Calculated properties

When CuF2 (Pbca) (-1% axial strain in the [100] direction) is calculated with LDA+U, the V/N is 10.0 Å3/atom. Experimentally, unstrained CuF2 (P21/c) has a volume of 11.45 Å³/atom (diffraction).
When W (Pm-3n) is calculated with GFN1-xTB (tight binding), the V/N is 17.7 Å3/atom. When it is measured, the volume is 16.42 Å³/atom (diffraction).
When InAlO3 (P6_3/mmc) is calculated with DFT-LDA, the V/N is 10.7 Å3/atom.
When Ta5NbN3 (Cm) is calculated with DFT-LDA, the V/N is 12.9 Å3/atom.
We ran GFN1-xTB (tight binding) on SnSi5C6 (P3m1) (+1.5% axial strain in the [11-20] direction) and found that its V/N is 11.7 Å3/atom.
We ran PET-OMat-S (machine-learned potential) on LiInTe2 (R3m) and found that its V/N is 34.0 Å3/atom.
We ran PBE+D3(BJ) on AlB7As8 (Imm2) and found that its V/N is 18.4 Å3/atom.
We ran GGA-PBE on Li4AgInSn2 (R-3m) (+0.75% axial strain in the [11-20] direction) and found that its V/N is 18.7 Å3/atom.